MoSeTe in P63mc
functional: LDA
cell volume per atom: 21.4 Å³/atom

Cd8SeS3Te4 in P3m1
functional: PBEsol
cell volume per atom: 29.8 Å³/atom

In$_3$Na$_2$Pb$_2$Sn in Pmmm
functional: PET-OMat-S (machine-learned potential)
cell volume per atom: 27.7 Å³/atom

Si$_4$TaTi$_2$V in Pmmm
functional: AM05
cell volume per atom: 14.0 Å³/atom

AlGa$_2$P$_3$ in P3m1
functional: LDA
cell volume per atom: 19.8 Å³/atom

α-cristobalite SiO2 in P41212
functional: LDA
cell volume per atom: 13.8 Å³/atom
observed: volume 14.36 Å³/atom (301 K, diffraction)

MgScZr6Si8 in C2
functional: PET-OMAD-S (machine-learned potential)
cell volume per atom: 17.3 Å³/atom

MnFe2O4 in Fd-3m
functional: MACE-MPA-0 (machine-learned potential)
cell volume per atom: 11.8 Å³/atom
observed: volume 10.96 Å³/atom (diffraction)

PVZr in Pnma
functional: PBEsol
cell volume per atom: 14.9 Å³/atom
observed: volume 15.39 Å³/atom (diffraction)

niobia in P2$_1$/m
functional: optB88-vdW
cell volume per atom: 12.8 Å³/atom
observed: Nb2O5 (C2/c): volume 11.91 Å³/atom (diffraction)

SnGeO4 in P21/c
functional: PBE
cell volume per atom: 10.2 Å³/atom

AgH$_4$LiN$_2$ in Fdd2
functional: PBEsol
cell volume per atom: 12.4 Å³/atom

Al$_3$As$_2$Sb in Imm2
functional: PET-OMat-S+D3(BJ) (machine-learned potential)
cell volume per atom: 24.7 Å³/atom

AlIn$_3$N$_4$ in P6$_3$mc
functional: PBEsol
cell volume per atom: 14.1 Å³/atom

wurtzite cuprous iodide
functional: PET-MAD-S 1.6+D3(BJ) (machine-learned potential)
cell volume per atom: 26.6 Å³/atom
observed: volume 28.51 Å³/atom (diffraction)

As$_2$MnNb in P-3m1
functional: PBE
cell volume per atom: 16.9 Å³/atom

As$_3$Cd$_2$P in C2
functional: PBEsol
cell volume per atom: 23.8 Å³/atom

zinc metaphosphate in C2/c
functional: PBE
cell volume per atom: 12.0 Å³/atom
observed: volume 11.31 Å³/atom (diffraction)

diamond cubic Si in Fd-3m
functional: PET-OMat-S (machine-learned potential)
cell volume per atom: 20.4 Å³/atom
observed: volume 20.02 Å³/atom (diffraction)

MoSi2-type Ti$_2$Zn in I4/mmm
functional: PBE
cell volume per atom: 16.3 Å³/atom

AlGa$_3$N$_4$ in P-43m
functional: LDA
cell volume per atom: 10.8 Å³/atom

CdMgO$_2$ in P3m1
functional: PBEsol
cell volume per atom: 14.0 Å³/atom

delta′-niobium mononitride in P6$_3$/mmc
functional: PBE
cell volume per atom: 10.7 Å³/atom
observed: volume 10.55 Å³/atom (diffraction)

AlN$_4$Sc$_2$Y in C2/m
functional: PBE
cell volume per atom: 11.7 Å³/atom

orthorhombic ruthenium diboride
functional: PBEsol
cell volume per atom: 8.8 Å³/atom
observed: volume 8.97 Å³/atom (diffraction)

B20 PtAl in P213
functional: PET-OMAD-S (machine-learned potential)
cell volume per atom: 14.4 Å³/atom

AsMg$_3$P$_4$Sb in P-43m
functional: WC
cell volume per atom: 24.2 Å³/atom

sellaite (magnesium difluoride)
functional: r2SCAN
cell volume per atom: 10.7 Å³/atom
observed: volume 10.88 Å³/atom (diffraction)

In5GaAs6 in Cm
functional: SevenNet-l3i5+D3(BJ) (machine-learned potential)
cell volume per atom: 27.6 Å³/atom

BaPb in Cmcm
functional: PET-MAD-S 1.6 (machine-learned potential)
cell volume per atom: 42.1 Å³/atom

Pd$_4$SSe$_4$Te$_3$ in P1
functional: PET-OMAD-S (machine-learned potential)
cell volume per atom: 20.8 Å³/atom

Cd$_5$S$_3$Se$_2$ in I-4m2
functional: PET-OMAD-S (machine-learned potential)
cell volume per atom: 26.0 Å³/atom